Simulation summary

## Mg₂Cd₄HgSe₇ in R3m, No. 160, Hg_Mg⁰ defect (site 2 of 2), supercell size: 42 atoms
HSE06 results
computed largest eigenvalue gap in the neighborhood of the Fermi level: 1.144 eV
computed electronic gap between occupied and empty levels: 1.144 eV

## Cd₈SSe₇ in P3m1, No. 156, V_Cd⁰ defect (site 6 of 8), supercell size: 48 atoms
SOGGA11-X results
remark: doubtful: the run may have ended in a false, metastable or unconverged electronic or spin state
computed largest eigenvalue gap in the neighborhood of the Fermi level: 1.441 eV
computed electronic gap between occupied and empty levels: 0.000 eV
total spin moment m_s of the cell: 0.500 μ_B
largest single-site spin moment (m_max): 0.132 μ_B

## HfSnO₄ in I4̄m2, No. 119, Nb_Hf defect, 1-in-5 replacement
HSE06 results
computed largest eigenvalue gap in the neighborhood of the Fermi level: 4.561 eV
computed electronic gap between occupied and empty levels: 0.000 eV

## CaWO4 in C2/c, Zr substituting for Ca, 1 in 4
r2SCAN+D3(BJ) results
remark: doubtful: the moment doesn't fit the electron count, so bands are partly filled on this k-mesh
computed largest eigenvalue gap in the neighborhood of the Fermi level: 3.094 eV
computed electronic gap between occupied and empty levels: 0.000 eV

## orthorhombic CaTiO3 in Pnma, V substituting for Ti, 1 in 8
PBEsol results
computed largest eigenvalue gap in the neighborhood of the Fermi level: 1.875 eV
computed electronic gap between occupied and empty levels: 0.000 eV
expt.: undoped CaTiO3 (Pnma): band gap = 3.6 eV (approximate)

## Ba₃MnGe₂O₈ in P3̄m1, No. 164
HSE06 results
computed largest eigenvalue gap in the neighborhood of the Fermi level: 4.233 eV
computed electronic gap between occupied and empty levels: 4.233 eV
largest single-site spin moment (m_max): 4.581 μ_B

## NbSeO₅ in P1, No. 1, Ta_Nb defect (6-fold site), 1-in-4 replacement
r²SCAN results
computed largest eigenvalue gap in the neighborhood of the Fermi level: 3.261 eV
computed electronic gap between occupied and empty levels: 3.261 eV

## Na2TiF6 in P-31m, neutral Li interstitial, 27-atom cell
PBEsol results
computed largest eigenvalue gap in the neighborhood of the Fermi level: 4.978 eV
computed electronic gap between occupied and empty levels: 0.000 eV

## Ba₂LaFeO₆ in Fm3̄m, No. 225
r2SCANh results
remark: not the ground state
computed largest eigenvalue gap in the neighborhood of the Fermi level: 2.129 eV
computed electronic gap between occupied and empty levels: 2.129 eV
largest single-site spin moment (m_max): 2.711 μ_B

## Hg₂SSe in I4̄2d, No. 122, Hgᵢ⁰ defect, supercell size: 32 atoms
r2SCAN+D4 results
computed largest eigenvalue gap in the neighborhood of the Fermi level: 0.274 eV
computed electronic gap between occupied and empty levels: 0.274 eV

## MgMn5O8 in I-4m2, Fe substituting for Mn (site 1 of 2), 1 in 10
B3PW91 results
remark: not the ground state; doubtful
computed largest eigenvalue gap in the neighborhood of the Fermi level: 1.873 eV
computed electronic gap between occupied and empty levels: 1.873 eV

## MgCd₃Te₄ in Pmm2, No. 25
HSE06 results
computed largest eigenvalue gap in the neighborhood of the Fermi level: 1.942 eV
computed electronic gap between occupied and empty levels: 1.942 eV

## K₂YSbTe₄ in P2/m, No. 10, I_Te defect (next to 2 Sb and 1 Y), 1-in-16 replacement
r2SCAN+D3(BJ)-ATM results
computed largest eigenvalue gap in the neighborhood of the Fermi level: 1.330 eV
computed electronic gap between occupied and empty levels: 0.000 eV

## B₆P₅Sb in Cm, No. 8, Sb_P⁰ defect (site 4 of 5), supercell size: 48 atoms
GFN1-xTB (tight binding) results
computed largest eigenvalue gap in the neighborhood of the Fermi level: 1.371 eV
computed electronic gap between occupied and empty levels: 1.371 eV

## Pb₃Ti₂SnO₉ in Pmm2, No. 25, Pb_Ti⁰ defect, supercell size: 30 atoms
PBEsol results
computed largest eigenvalue gap in the neighborhood of the Fermi level: 1.997 eV
computed electronic gap between occupied and empty levels: 1.997 eV

## CsSc₂F₇ in Cmmm, No. 65
DD-r2SCANH results
computed largest eigenvalue gap in the neighborhood of the Fermi level: 11.11 eV
computed electronic gap between occupied and empty levels: 11.11 eV

## AgZn₂AlSe₄ in I4̄2m, No. 121
HISS results
computed largest eigenvalue gap in the neighborhood of the Fermi level: 2.641 eV
computed electronic gap between occupied and empty levels: 2.641 eV

## Ge₂As₂Te₅ in P3̄m1, No. 164, Cd_Ge defect, 25% Cd doping
r2SCAN0 results
computed largest eigenvalue gap in the neighborhood of the Fermi level: 1.161 eV
computed electronic gap between occupied and empty levels: 1.161 eV

## Hf₂ZrSe₆, V_Se⁰ defect (next to 2 Hf and 1 Zr) in a sheet, supercell size: 27 atoms
HSE06 results
computed largest eigenvalue gap in the neighborhood of the Fermi level: 1.491 eV

## K₄H₃Cl in Cmmm, No. 65, Br_Cl defect, 1-in-8 replacement
HISS results
computed largest eigenvalue gap in the neighborhood of the Fermi level: 5.147 eV
computed electronic gap between occupied and empty levels: 5.147 eV

## Li₄WO₅ in P1̄, No. 2, Pb_Li defect (site 2 of 5), 1-in-16 replacement
HSEsol results
computed largest eigenvalue gap in the neighborhood of the Fermi level: 3.370 eV
computed electronic gap between occupied and empty levels: 0.000 eV
total spin moment m_s of the cell: 1 μ_B
largest single-site spin moment (m_max): 0.136 μ_B
expt.: undoped Li4WO5 (P-1): optical gap = 4.12 eV (powder, absorption onset in UV-Vis diffuse reflectance)

## Re₂SSe₂Te in P1̄, No. 2, Cr_Re defect (next to 3 Re, 1 S, 3 Se and 2 Te), 1-in-12 replacement
LDA results
remark: doubtful
computed largest eigenvalue gap in the neighborhood of the Fermi level: 0.475 eV

## Nb₄Pt₅Ge₅ in C2, No. 5, V_Pt⁰ defect (8-fold site), supercell size: 28 atoms
r2SCAN-L results
computed largest eigenvalue gap in the neighborhood of the Fermi level: 0.678 eV
computed electronic gap between occupied and empty levels: 0.678 eV

## InGa₇P₈ in I4̄m2, No. 119
DD-PBE0 results
computed largest eigenvalue gap in the neighborhood of the Fermi level: 2.002 eV
computed electronic gap between occupied and empty levels: 2.002 eV

## CuBS2 in I-42d, Au substituting for Cu, 1 in 8
PBE0 results
computed largest eigenvalue gap in the neighborhood of the Fermi level: 3.499 eV
computed electronic gap between occupied and empty levels: 3.499 eV
expt.: CuBS2 (I-42d): optical gap = 3.61 eV (at an unstated temperature, by diffuse reflectance, on a powder)

## CdHg₄Te₅ in Cm, No. 8
HSE06 results
computed largest eigenvalue gap in the neighborhood of the Fermi level: 0.214 eV
computed electronic gap between occupied and empty levels: 0.214 eV
expt.: Hg0.8Cd0.2Te (alloy, F-43m): band gap = 0.16 eV (298 K, optical absorption)

## In5GaAl2As8 in Pm
HSE06 results
computed largest eigenvalue gap in the neighborhood of the Fermi level: 0.909 eV
computed electronic gap between occupied and empty levels: 0.909 eV

## Tl2CO3 in C2/m, neutral Tl vacancy (4-fold site), 36-atom cell
r²SCAN results
computed largest eigenvalue gap in the neighborhood of the Fermi level: 3.231 eV
computed electronic gap between occupied and empty levels: 0.080 eV

## Ba₂La₂NiTe₂O₁₂ in R3̄, No. 148, V_O⁰ defect (next to 1 Te), supercell size: 38 atoms
BEEF-vdW results
computed largest eigenvalue gap in the neighborhood of the Fermi level: 0.394 eV
computed electronic gap between occupied and empty levels: 0.394 eV

## Ba2CN2Br2 in C2/m, S substituting for Br, 1 in 8
HISS results
computed largest eigenvalue gap in the neighborhood of the Fermi level: 3.309 eV
computed electronic gap between occupied and empty levels: 2.133 eV
total spin moment m_s of the cell: 1 μ_B
largest single-site spin moment (m_max): 0.848 μ_B

## wurtz-stannite MgCu₂SiSe₄, C_Se defect (site 3 of 3), 1-in-16 replacement
HSEsol results
computed largest eigenvalue gap in the neighborhood of the Fermi level: 1.622 eV
computed electronic gap between occupied and empty levels: 0.537 eV

## K2MnCl6 in Fm-3m, Se substituting for Cl, 1 in 24
RS-DDH results
remark: doubtful
computed largest eigenvalue gap in the neighborhood of the Fermi level: 1.104 eV
computed electronic gap between occupied and empty levels: 1.104 eV